formula & space group & case & functional & theoretical electronic band gap [eV] & expt. \\
\hline
ordered Mg$_{0.5}$Zn$_{0.5}$Se & #156 & - & HSE06 & 2.78 & - \\
L12-ordered Au$_{3}$Cu & - & - & PBE+D3 & 0.00 & band gap = 0 eV (ordered L1_2, metallic, no gap) \\
CoCuAl & #216 & (110) face, thickness t = 5.8 Å & LDA & 0.00 & - \\
wurtzite GaSb & P63mc & (11-20) surface, 12.8 Å film & LDA & 0.64 & GaSb (P63mc): band gap = 0.84 eV (nanostructure, monochromated valence EELS onset) \\